Rh4Co4Hg4Al3Ga (P-43m), at 3 GPa by DFT-PBEsol → magnetic moment 0.04 μB/atom
titanium monotelluride (P-6m2) by r2SCAN+D3(BJ)-ATM → density of states N(E) averaged over approximately EF ± 0.2 eV 0.292 states/eV per atom, mean magnitude of the group velocity on the Fermi surface 2.064 10⁵ m/s
Ge7Se6Te (C2/m), at 3 GPa by GAM → mean atomic volume 24.6 Å3/atom
Y4IrO3 (Cmmm) by DFT-r2SCAN → density ρ 7.452 g/cc, mean nearest-neighbor separation 2.503 Å, lattice parameter a 7.295 Å, cell parameter along the b axis 10.27 Å, c 3.544 Å, average O-site bond length (6 nearest neighbors) 2.521 Å
FeRh2Zn (P4/mmm) by SCAN+rVV10 (remark: doubtful: it includes the strain energy of another functional's geometry) → formation energy -0.40 eV per atom
Lu2S3 (Pnma) by rev-vdW-DF2 → average electron effective mass 0.41 m0
C8H6F3NO (P-1), at 4.5 GPa by r2SCAN+D3(BJ)-ATM → mean atomic volume 8.0 Å3/atom [expt.: C8H6F3NO (P-1) at ambient pressure: volume 10.30 Å³/atom (150 K, diffraction)]
C4H12Si (Pnma), at 2 GPa by r2SCAN+D3(BJ) → average electron effective mass 0.58 m0
scheelite-type CaMoO4 (I41/a), -0.8% biaxial strain in the (100) plane by DFT-HSE06 → calculated Eg (direct) 5.018 eV, directional harmonic mean hole mass ⟨1/mh*⟩⁻¹ 2.091 m0, energy difference ΔE with respect to the unstrained lattice 0.900 meV/atom, average in-plane normal stress (+ tensile, − compressive) -1.100 GPa [expt.: unstrained CaMoO4 (I41/a): band gap 4.76 eV (single crystal, optical absorption edge)]
Ru3Al2Si (Cmmm), +1.5% biaxial strain in the (100) plane by DFT-r2SCAN → mean atomic volume 13.1 Å3/atom
CdSnBi2 (Pmmn) by DFT-r2SCAN → formation energy 0.10 eV per atom
Pb2MgMoO6 (C2/m) by WC (remark: doubtful) → directional harmonic mean hole mass ⟨1/mh*⟩⁻¹ 0.657 m0
EuAu (Cmcm), -1.6% biaxial strain in the (001) plane by DFT-r2SCAN → density of states N(E) averaged over approximately EF ± 0.2 eV 1.278 states/eV per atom, mean magnitude of the group velocity on the Fermi surface 2.462 10⁵ m/s, near-EF spin polarization 58.92 %, largest on-site spin moment 6.565 Bohr magnetons, energy difference ΔE with respect to the unstrained lattice 3.466 meV/atom, average in-plane normal stress (+ tensile, − compressive) -1.134 GPa
Mn3NiS6 (R-3) by DFT-HSE06 (remark: doubtful) → magnetic moment 0.90 μB/atom
hcp tungsten by EAM (force field) → E − E(Pm-3n) 1.85 meV/atom
SnGe3Se3Te (Pm), +2.25% shear strain between [010] and [100] by r2SCAN+rVV10 → average electron effective mass 0.24 m0
NbNi5 (F-43m) by MACE-MPA-0 (machine-learned potential) → K0 234 GPa
BaLa2N2 (I4/mmm) by PET-MAD-S 1.6 (machine-learned potential) (remark: without LO-TO splitting) → maximum zone-center phonon frequency (no LO-TO splitting) 420 1/cm
Sr2AlNbO6 (P4/mmm), P4/mmm order with 33% unlike pairs by vdW-DF2 (remark: doubtful: it includes the strain energy of another functional's geometry) → ΔE relative to the Fm-3m configuration 52.09 meV/atom
BaAl2Ga2O7 (P6_3/m), at 1.5 GPa by r2SCAN+rVV10+SOC → average electron effective mass 0.39 m0
V7Ru (I4/mmm), -1.5% uniaxial strain along [001] by DFT-r2SCAN → mean atomic volume 13.1 Å3/atom
Sc2ZnSnN4 (Pm) by DFT-r2SCAN → average electron effective mass 0.20 m0
CsVN2 (Fd-3m), +1% uniaxial strain along [110] by DFT-PBEsol → calculated band-gap energy 0.54 eV
Cr3Pd (Pm-3n) by PET-OMat-S (machine-learned potential) → VRH shear modulus G 51.99 GPa, E_VRH 134.7 GPa, elastic stiffness c11 248.8 GPa, elastic stiffness c12 40.53 GPa, elastic stiffness c44 31.35 GPa, Poisson's ratio (Hill) 0.296